First-principles data

We ran GW (G₀W₀@PBE) on ZrSnS3Se (P3m1) and found that its theoretical minimum direct band gap is 1.968 eV. When Hf2TiGeO8 (P2) (+0.75% uniaxial strain along [001]) is calculated with PBE, the theoretical minimum direct band gap is 2.999 eV. We ran PBE+D4 on Cu2BaPBr (I4mm, no. 107) (+2% equibiaxial strain in (001)) and found that its theoretical minimum direct band gap is 0.899 eV. We ran HSE06@PBE on a 2D slab of Mg4I5Br3 (in-plane ε_xx = ε_yy = +1.5%) and found that its theoretical minimum direct band gap is 4.724 eV. When β-germanium(IV) bromide ((001) in-plane biaxial strain of +4.5%, no out-of-plane cell relaxation) is calculated with HSE06@PBE, the theoretical minimum direct band gap is 4.277 eV. We ran rSCAN on Mo2SSe2Te (P3m1, no. 156) (at 4 gigapascals) and found that its theoretical minimum direct band gap is 1.020 eV. We ran HSE06@PBE on a 2D slab of GaSe (gallium(II) selenide) (+1% uniaxial strain along the shortest lattice vector, other dimensions fixed) and found that its theoretical minimum direct band gap is 2.561 eV. We ran GW (G₀W₀@PBE) on 1T-hafnium(IV) selenide (sheared by +3% between the [11-20] and [0001] axes) and found that its theoretical minimum direct band gap is 2.060 eV. As measured, unstrained HfSe2 (1T, P-3m1) has a smallest direct gap of 2.02 eV (reflectivity). When LaYAl2O6 (R32) (+2.4% biaxial strain in the (0001) plane, other dimensions held) is calculated with PBE0@PBE, the theoretical minimum direct band gap is 7.508 eV. When a 2D slab of GaInS2 is calculated with HSEsol, the theoretical minimum direct band gap is 2.804 eV. We ran HSE06@PBE on Al2O3 (Pbcn) and found that its theoretical minimum direct band gap is 7.417 eV. Experiment gives Al2O3 (α, R-3c) a band gap of 8.8 eV (300 K). When GaIn2LuO6 (P-6m2, no. 187) (at the lattice parameters of ScIn2GaO6) is calculated with HSE06, the theoretical minimum direct band gap is 3.483 eV.